scheelite HfGeO4 / RPBE / average volume per atom 10.9 Å^3/atom; vs measured: volume 10.34 Å³/atom (diffraction)